DFT results

| formula | symmetry | system | theory | remark | ΔE<sub>f</sub> [eV per atom] | measured |
|---|---|---|---|---|---|---|
| Cs<sub>3</sub>BiAs<sub>2</sub>F<sub>18</sub> | P-3 | - | DFT-LDA | - | -2.56 | - |
| Cd<sub>4</sub>ZnTe<sub>5</sub> | Imm2 | - | r²SCAN | doubtful: it includes the strain energy of another functional's geometry | -0.56 | - |
| Hf<sub>2</sub>ZrAl | Pmm2 | - | PET-OMat-S (machine-learned potential) | - | -0.14 | - |
| Pd<sub>4</sub>Te<sub>3</sub>SeS<sub>4</sub> | P1 | - | GGA-PBEsol | - | -0.28 | - |
| Li<sub>4</sub>Mg<sub>3</sub>Bi | Im-3m | - | GGA-PBE | - | -0.20 | - |
| Pb<sub>2</sub>SnSeTe<sub>2</sub> | P-3m1 | - | GGA-PBE | - | -0.42 | - |
| Co<sub>3</sub>Al<sub>8</sub> | C2/m | - | DFT-LDA | - | -0.30 | - |
| Ga<sub>3</sub>P<sub>2</sub>As | Cm | - | GGA-PBEsol | - | -0.37 | - |
| vulcanite (CuTe) | - | - | PBE+D3(BJ) | - | -0.02 | formation enthalpy = -23.19 kJ/mol (powder, 298 K, high-speed emf) |
| MoReS4 | C2/m | sheet, 1 layer | r2SCAN+D3(BJ)-ATM | doubtful: it includes the strain energy of another functional's geometry | -0.69 | - |
| Pb<sub>4</sub>HfZrSn<sub>2</sub>O<sub>12</sub> | Amm2 | - | GGA-PBE | - | -1.96 | - |
| VNbS4 | Cmmm | - | GGA-PBE | doubtful: it includes the strain energy of another functional's geometry | -0.85 | - |
| FePdSi<sub>4</sub> | R-3m | - | r2SCAN+rVV10 | doubtful: it includes the strain energy of another functional's geometry | -0.21 | - |
| CoPdNi | I4mm | - | PET-OMat-S (machine-learned potential) | - | 0.02 | - |
| NbMoSe<sub>4</sub> | Cm | freestanding sheet, 1 layer | GGA-PBE | doubtful: it includes the strain energy of another functional's geometry | -0.74 | - |
| CsAgCl2 | P4/nmm | - | PBE+D3(BJ) | - | -1.35 | - |